First-principles data

cubic HfMoV<sub>4</sub> (#216) / PET-OMat-S (machine-learned potential) / cell volume per atom: 15.2 Å³ per atom
hexagonal LaIrSb (#194) / HSEsol+SOC / average DOS within approximately ±0.2 eV of the Fermi level: 0.836 states/eV per atom
orthorhombic SnSTe (#24), under uniaxial strain of -1% in the [100] direction / r²SCAN+D3(BJ)+SOC / calculated direct band gap: 1.094 eV
rhombohedral Mn<sub>3</sub>W<sub>3</sub>Si<sub>2</sub> (#155) / r2SCAN meta-GGA / S-wave velocity of the polycrystalline material: 3.263 km/s / Θ<sub>D</sub> (elastic): 463.6 K
rhombohedral Zn<sub>2</sub>SiGeSe<sub>6</sub> (#146), under uniaxial strain of +0.75% in the [0001] direction / r²SCAN+D3(BJ) / unit-cell parameter a: 6.361 Å / length of lattice vector c: 18.82 Å / mass density: 5.326 g/cm³ / avg. NN distance r<sub>NN</sub>: 2.397 Å / shortest Si–neighbor distance in the first coordination shell: 2.469 Å / first-shell Si bond distance (max.): 2.476 Å
Ca2RhNi2 (Immm) / r²SCAN+rVV10 / heat of formation: -0.21 eV atom⁻¹
BaNiSnSb (Cmcm) / MACE-MPA-0 (machine-learned potential) / lowest zone-center optical phonon frequency (negative if imaginary): 31.11 cm⁻¹
Mg5ZnS2Te4 (Cm) / r²SCAN+rVV10 / orientationally averaged effective hole mass (harmonic average): 0.698 m₀ / ΔH<sub>mix</sub> relative to Zn<sub>3</sub>STe<sub>2</sub> (Imm2) and Mg<sub>3</sub>STe<sub>2</sub> (Imm2): 21.48 meV atom⁻¹
rhombohedral SrPtAuIn (#160) / r²SCAN-L / cell volume per atom: 24.9 Å³ per atom
cubic MgPtIn (#216) / PET-OMat-S (machine-learned potential) / aggregate compressional wave velocity V<sub>P</sub>: 3.468 km/s / S-wave velocity of the polycrystalline material: 1.393 km/s / Θ<sub>D</sub> (elastic): 168.4 K
scheelite-type BaWO<sub>4</sub> (#88) / r2SCAN meta-GGA / lowest zone-center optical phonon frequency (negative if imaginary): 62.17 cm⁻¹ / lattice thermal conductivity (κ<sub>xx</sub> + κ<sub>yy</sub> + κ<sub>zz</sub>)/3 at 300 K: 2.472 W/m-K / lattice thermal conductivity κ<sub>⊥</sub> (normal to c) at 300 K: 2.606 W/m-K / c-axis component of the lattice thermal conductivity tensor at 300 K: 2.203 W/m-K / Tr(κ<sub>L</sub>)/3 at 300 K with zero isotopic mass variance: 2.479 W/m-K; vs lab value: thermal conductivity 3 W/(m K) (tetragonal), thermal conductivity 2.324 W/(m K) (single crystal, in the basal plane, 323.15 K, laser flash diffusivity with measured specific heat and density), thermal conductivity 2.256 W/(m K) (single crystal, along c, 323.15 K, laser flash diffusivity with measured specific heat and density)
HfTiNbN3 (I4mm), at 4.5 GPa / SevenNet-0 (machine-learned potential) (remark: without LO-TO splitting) / ω<sub>max</sub>(Γ): 640 cm⁻¹
monoclinic Ni<sub>2</sub>B (#12) / GGA-PBEsol / Θ<sub>D</sub> (elastic): 569.3 K
cubic Rb<sub>2</sub>NaHgF<sub>6</sub> (#225) / HSE06 hybrid DFT / lowest zone-center optical phonon frequency (negative if imaginary): -476.6 cm⁻¹
ZrNb2Se4Te2 (P3m1) / HSE06+D3(BJ) / average DOS within approximately ±0.2 eV of the Fermi level: 0.469 states/eV per atom
Ti3Pt3PbSi2 (Imm2) / PET-OMat-S (machine-learned potential) / lowest zone-center optical phonon frequency (negative if imaginary): 87.51 cm⁻¹ / lattice thermal conductivity (κ<sub>xx</sub> + κ<sub>yy</sub> + κ<sub>zz</sub>)/3 at 300 K: 12.11 W/m-K / Tr(κ<sub>L</sub>)/3 at 300 K with zero isotopic mass variance: 12.26 W/m-K
tetragonal Pt<sub>2</sub>Pd<sub>3</sub> (#139), +1% biaxial strain parallel to (110) / EAM (force field) / lowest zone-center optical phonon frequency (negative if imaginary): 59.67 cm⁻¹
orthorhombic Y<sub>4</sub>Se<sub>3</sub>O<sub>4</sub> (#38), keeping the La<sub>4</sub>Se<sub>3</sub>O<sub>4</sub> lattice / HSE06 hybrid DFT / avg. NN distance r<sub>NN</sub>: 2.425 Å / average of the 4 shortest interatomic distances from the Y site: 2.332 Å
K2AcLaTe4 (P2/m) / r2SCAN meta-GGA (remark: without LO-TO splitting) / ω<sub>max</sub>(Γ): 139 cm⁻¹
Sr2H3Br (P-3m1) / BLYP / heat of formation: -1.02 eV atom⁻¹
tetragonal MgIrGa (#107), -1% biaxial strain parallel to (001) / PET-OMat-S (machine-learned potential) / cell volume per atom: 15.5 Å³ per atom
rhombohedral KTlO<sub>2</sub> (#166) / PBEsol+D4 / lowest zone-center optical phonon frequency (negative if imaginary): 106.7 cm⁻¹
HgSnBiP (I212121) / GGA-PBEsol / heat of formation: 0.12 eV atom⁻¹
Zr3S2Se4 (P-3m1), -1% biaxial strain in the (0001) plane / rVV10 / lowest zone-center optical phonon frequency (negative if imaginary): 22.11 cm⁻¹
monoclinic Nb<sub>3</sub>CN<sub>2</sub> (#8) / BLYP / cell volume per atom: 11.7 Å³ per atom
ThCr2Si2-type LaCo<sub>2</sub>P<sub>2</sub>, under 6 GPa pressure / GGA-PBEsol / cell volume per atom: 14.7 Å³ per atom
CsLuInF7 (Amm2) / TPSS (remark: doubtful: it includes the strain energy of another functional's geometry) / heat of formation: -3.23 eV atom⁻¹
tetragonal Ta<sub>4</sub>Nb<sub>3</sub>W (#123) / GGA-PBEsol / cell volume per atom: 17.3 Å³ per atom
Cs3BS3 (P63/m) / MACE-MPA-0 (machine-learned potential) / heat of formation: -1.05 eV atom⁻¹
tetragonal CaRhSi<sub>3</sub> (#107) / optB88-vdW (remark: doubtful: it includes the strain energy of another functional's geometry) / heat of formation: -0.59 eV atom⁻¹
SrZn2As2 (I4/mmm) / HSE06 hybrid DFT / calculated E<sub>g</sub>: 0.68 eV
trigonal Be<sub>3</sub>Cu<sub>5</sub>S<sub>6</sub>Se<sub>2</sub> (#156) / MACE-MPA-0 (machine-learned potential) / heat of formation: -0.45 eV atom⁻¹